DFT results

At the HISS level, the (100) surface of Na2ZnSiSe4 (I-4) (13.3 Å film) shows a calculated smallest valence-to-conduction band gap at the same k-point of 3.697 eV. At the DFT-HSE06 level, the (10$\bar{1}$0) Pb$_{2}$CdSTe$_{2}$ surface (P$\bar{3}$m1, trigonal) (slab thickness = 11.3 Å) shows a calculated smallest valence-to-conduction band gap at the same k-point of 0.837 eV. According to vdW-DF3-opt2, the (11$\bar{2}$0) Cs$_{4}$HgP$_{2}$ surface (R$\bar{3}$m, rhombohedral) (slab thickness = 9.2 Å) (remark: doubtful: the gap is so narrow that the bands may be crossed or inverted) has a calculated smallest valence-to-conduction band gap at the same k-point of 0.198 eV. According to HSEsol, the (100) In$_{4}$GaAs$_{5}$ surface (I$\bar{4}$, tetragonal) (slab thickness = 14.2 Å) has a calculated smallest valence-to-conduction band gap at the same k-point of 1.355 eV. In experiments on Ga0.2In0.8As (alloy, F-43m), the band gap is 0.51 eV (film, 300 K, direct; epitaxial single crystal on (100) GaAs, n = 1e17-1e18 cm-3, electroreflectance). At the DFT-PBEsol level, Cd$_{2}$ZnSe$_{3}$ (Imm2, orthorhombic) shows a calculated smallest valence-to-conduction band gap at the same k-point of 0.628 eV. In the lab, Cd2ZnSe3 (alloy, P63mc) shows a band gap of 1.99 eV (295 K, photoluminescence). According to DFT-HSE06, the (11$\bar{2}$0) TlO$_{3}$Cl surface (R3m, rhombohedral) (slab thickness = 8.9 Å) has a calculated smallest valence-to-conduction band gap at the same k-point of 5.371 eV. According to HISS, Sn$_{2}$PtS$_{4}$Se$_{2}$ (Cm, monoclinic) has a calculated smallest valence-to-conduction band gap at the same k-point of 2.480 eV and a reciprocal of the direction-averaged inverse hole effective mass of 0.602 m0. According to DFT-HSE06, a (100) film of TlHF2 (about 9 Å thick (on the ordered crystal's own axes), with Cl for the outermost F) has a calculated smallest valence-to-conduction band gap at the same k-point of 3.961 eV. At the DFT-PBEsol level, the (10$\bar{1}$1) CaZn$_{2}$P$_{2}$ surface (P$\bar{3}$m1, trigonal) (slab thickness = 12.3 Å) shows a calculated smallest valence-to-conduction band gap at the same k-point of 1.008 eV. At the DFT-r2SCAN level, the (11$\bar{2}$0) MgHgI$_{2}$ surface (R$\bar{3}$m, rhombohedral) (slab thickness = 6.1 Å) shows a calculated smallest valence-to-conduction band gap at the same k-point of 3.425 eV. At the DFT-HSE06 level, the (010) surface of InGa3AlP5 (Cm) (3.9 Å film) shows a calculated smallest valence-to-conduction band gap at the same k-point of 2.714 eV. At the DFT-PBEsol level, RbVO$_{3}$ (Pbcm, orthorhombic) shows a calculated smallest valence-to-conduction band gap at the same k-point of 3.037 eV. Experiment gives RbVO3 (Pbcm) a band gap of 3.1 eV (powder, 295 K, diffuse reflectance). At the rev-vdW-DF2 level, the (100) GaAl$_{4}$N$_{5}$ surface (I$\bar{4}$, tetragonal) (slab thickness = 3.5 Å) shows a calculated smallest valence-to-conduction band gap at the same k-point of 0.799 eV. According to DFT (LDA), the (11$\bar{2}$0) CdZn$_{3}$Se$_{2}$Te$_{2}$ surface (P3m1, trigonal) (slab thickness = 8.4 Å) has a calculated smallest valence-to-conduction band gap at the same k-point of 1.632 eV. According to DFT-r2SCAN, full-Heusler Sr$_{2}$AuBi has a calculated smallest valence-to-conduction band gap at the same k-point of 0.772 eV. According to DFT (LDA), the (100) tetragonal BaO$_{2}$ surface (slab thickness = 9.4 Å) has a calculated smallest valence-to-conduction band gap at the same k-point of 1.240 eV. According to DFT-HSE06, the (010) MgAg$_{2}$SiSSe$_{3}$ surface (Cm, monoclinic) (slab thickness = 4.1 Å) has a calculated smallest valence-to-conduction band gap at the same k-point of 3.200 eV. At the DFT-PBEsol level, the (11$\bar{2}$0) CdZn$_{3}$S$_{4}$ surface (R3m, rhombohedral) (slab thickness = 9.6 Å) shows a calculated smallest valence-to-conduction band gap at the same k-point of 2.152 eV. As measured, Cd0.25Zn0.75S (alloy, P63mc) has a band gap of 3.2 eV (film, optical absorption). According to r2SCAN+D3(BJ), a sheet of RhSeI (P21/m) (2 layers) has a calculated smallest valence-to-conduction band gap at the same k-point of 1.216 eV. According to HSE12s, the (001) surface of KLiCu2Br4 (I222) (8.3 Å film) has a calculated smallest valence-to-conduction band gap at the same k-point of 4.088 eV. At the HSEsol level, the (010) Rb$_{2}$AgTaS$_{4}$ surface (Fddd, orthorhombic) (slab thickness = 6.8 Å) shows a calculated smallest valence-to-conduction band gap at the same k-point of 3.438 eV. According to DFT-HSE06, AuNSr2 (R3m, no. 160) has a calculated smallest valence-to-conduction band gap at the same k-point of 1.320 eV. According to DFT-r2SCAN, the (11$\bar{2}$0) La$_{2}$LuScO$_{6}$ surface (P3m1, trigonal) (slab thickness = 3.7 Å) has a calculated smallest valence-to-conduction band gap at the same k-point of 3.119 eV. At the DFT-HSE06 level, the (110) Fr$_{2}$Se surface (Fm$\bar{3}$m, cubic) (slab thickness = 11.9 Å) shows a calculated smallest valence-to-conduction band gap at the same k-point of 1.948 eV.